formula & space group & case & experiment & theory & remark & result \\
\hline
SiSTe & R-3m, No. 166 & -0.75% isotropic strain within the (0001) plane & - & r2SCAN+D3(BJ) & - & average volume per atom 22.3 Å³ per atom \\
Na2InBiI6 & R3 & - & - & r2SCAN & - & hole eff. mass (directional harmonic avg.) 0.454 m0 \\
LiFe2Si & Fm-3m & - & - & MACE-MPA-0 (machine-learned potential) & - & modulus of rigidity (Hill average) 55.27 GPa; Young's modulus (Voigt–Reuss–Hill average) 145.2 GPa; second-order elastic constant C$_{11}$ 165.0 GPa; second-order elastic constant C$_{12}$ 112.2 GPa; second-order elastic constant C$_{44}$ 90.19 GPa; Poisson's ratio (Voigt–Reuss–Hill average) 0.314 \\
δ-MoN & P6$_3$mc, No. 186 & - & volume = 10.01 Å³/atom (diffraction) & optB86b-vdW & - & average volume per atom 10.0 Å³ per atom \\
TaNb3B4 & Cm & - & - & HISS & - & calculated E$_{gap}$ 0.00 eV \\
Ti2S2SeTe & P3m1 & - & - & LDA (VWN) & - & DOS within ~0.2 eV of E$_F$ 0.406 states/eV per atom \\
AgInGa4S4Se4 & P-42m & +0.75% shear strain between [110] and [001] & - & SCAN0 & - & calculated E$_{gap}$ 2.15 eV \\
Sc$_2$InBN$_4$ & R3m, No. 160 & - & - & rev-vdW-DF2 & - & calculated E$_{gap}$ 0.75 eV \\
Ba$_2$AuAlO$_4$ & P4/mmm, No. 123 & - & - & HSE06 & - & calculated E$_{gap}$ 2.98 eV \\
Ti4ZnInN2 & P-6m2 & - & - & PET-MAD-S 1.6 (machine-learned potential) & without LO-TO splitting & maximum zone-center phonon frequency (no LO-TO splitting) 584 cm⁻¹ \\
1T-MnSe$_2$ & - & - & - & HISS & - & calculated E$_{gap}$ 0.00 eV \\
VRh & Cmmm, No. 65 & +3% isotropic strain within the (100) plane & unstrained VRh (P4/mmm): volume = 13.58 Å³/atom (diffraction) & PBEsol & - & average volume per atom 13.5 Å³ per atom \\
CaCuTeF & P4/nmm & +1.5% biaxial strain in the (001) plane, other dimensions held & - & PBEsol+SOC & - & ΔE vs. the undeformed cell 3.806 meV per atom; half-trace of the in-plane stress tensor (compression negative) 2.151 GPa \\
Y2Se3 & R-3c & - & - & PBEsol & - & wavenumber of the lowest-lying optical phonon at the Brillouin zone centre (negative if imaginary) 52.32 cm⁻¹; mean electronic dielectric constant ε$_∞$ 7.443; static refractive index n(0) averaged over directions 2.728; optical anisotropy Δn (n$_e$ − n$_o$) 0.005 \\
LaCoNiGa$_5$ & Imm2, No. 44 & - & - & WC & - & calculated E$_{gap}$ 0.00 eV \\
LaMgZn$_2$ & Amm2, No. 38 & - & - & HSE06 & - & wavenumber of the lowest-lying optical phonon at the Brillouin zone centre (negative if imaginary) 97.03 cm⁻¹ \\